Br2ICl (space group No. 12), +1.5% biaxial strain in the (001) plane; TPSSh; calculated band gap 2.07 eV
BaSnN2 (space group No. 122); RS-DDH; calculated Eg^dir 2.639 eV
VTa3CN3 (space group P3m1); PBEsol; K0 339 GPa
LaNi2Ga (space group No. 194); PBEsol; K0 93 GPa
Cu2O (space group Pn-3m); r2SCAN (remark: without LO-TO splitting); top zone-centre optical mode 646 1/cm [experiment: highest zone-centre phonon 605 cm⁻¹ (cuprite, single crystal, infrared reflectance with Kramers-Kronig transformation)]
In2TeS4 (space group C2/m); vdW-DF2; average volume per atom 30.0 Å³/atom
Al4PNSb2 (space group No. 38); PBEsol; N(E) within ~0.2 eV of EF 0.275 states/eV per atom
In3Al3NP5 (space group No. 156), +1.5% uniaxial strain along [1-100]; LDA; strain-induced change in total energy 1.426 meV per atom; uniaxial stress (tension positive) 1.582 GPa